Calculated properties

Formula	Space group	Case	Functional	Result	measured
Sc$_{3}$Al$_{5}$O$_{12}$	Ia-3d, No. 230	gap: G0W0, wavelength: 193, thickness: 500	r2SCAN with independent particles and G0W0's gap, at 193 nm	refractive index at 193 nm (for photon energies below the direct gap) 2.024; refractive-index anisotropy Δn at 193 nm (when below the direct energy gap) 0.000	-
Nb3Bi	Pm-3n	(111) surface	DFT (r2SCAN)	WF 3.8 eV	-
La$_{5}$Ni$_{4}$Cu$_{2}$In$_{11}$	Cmmm, No. 65	-	DFT (r2SCAN)	enthalpy of formation -0.5 eV atom⁻¹	-
FeSiB	Cmcm, No. 63	-	r2SCAN, from the optical spectrum	intraband plasma energy ħω_p 5.51 eV	-
V$_{2}$NiAs$_{3}$	C2/m, No. 12	-	DFT (r2SCAN)	ρ 6.90 g/cm3; formation energy with respect to competing phases 24 meV/atom; cohesive energy 4.28 eV atom⁻¹; total density of states (TDOS) at E$_{F}$ 0.48 per eV per atom	-
TiNb2C3	C2/m	-	r2SCAN, Reuss's bound at 300 K	B$_{R}$ (300 K, r2SCAN) 285.3 GPa	-
Ta$_{4}$Nb$_{4}$Ru	R3, No. 146	spin-orbit: if heavy	Eliashberg theory (on r2SCAN's linear response, with PBEsol's spin-orbit correction)	intrinsic coherence length ξ$_{0}$ 154.6 nm; superconducting gap variation across the Fermi surface (r2SCAN, SOC-corrected where applicable) 31 %; λ⟨ω²⟩ (r2SCAN, with any SOC correction) 194 meV²	-
YMgGa	P-62m	-	DFT (r2SCAN)	mean atomic volume 22 A^3/atom	volume 22.47 Å³/atom (293 K, diffraction)
Y$_{5}$AgTe$_{4}$	I4/m, No. 87	-	r2SCAN+rVV10	mean atomic volume 28 A^3/atom	-
PdAuPb$_{4}$	P4/nbm, No. 125	spin-orbit: if heavy	Eliashberg theory (on r2SCAN's linear response, with PBEsol's spin-orbit correction)	superconducting critical temperature T$_{c}$ (isotropic Migdal–Eliashberg, r2SCAN, with any spin–orbit coupling correction) 3.0 K; superconducting transition temperature from anisotropic Eliashberg theory in r2SCAN, including any correction for spin-orbit coupling 3.0 K; electron-phonon mass enhancement parameter λ at the r2SCAN level, after any spin-orbit coupling correction 0.94; logarithmic average phonon frequency ω$_{log}$ in r2SCAN, including any spin-orbit correction 5.1 meV; Sommerfeld coefficient γ (r2SCAN, SOC-corrected where applicable) 10.86 mJ/(mol K²); clean-limit London penetration depth (r2SCAN, with any spin-orbit correction) 67 nm	-
ThPd$_{4}$	Imma, No. 74	-	r2SCAN, with independent particles	extinction coefficient k of the film at 365 nm 2.64; real part of the film's complex refractive index at 365 nm 2.99	-
Ca3BiO6	R-3	-	DFT (r2SCAN)	mean atomic volume 15 A^3/atom	-